Computed values

crystal & functional & lattice parameter along the a axis [angstrom] & b [angstrom] & cell length c [angstrom] & measured \\
\hline
orthorhombic beryllium silicon nitride & r²SCAN & 4.973 & 5.745 & 4.676 & a = 4.977, b = 5.747, c = 4.674 Å (diffraction, on the paper's own axes) \\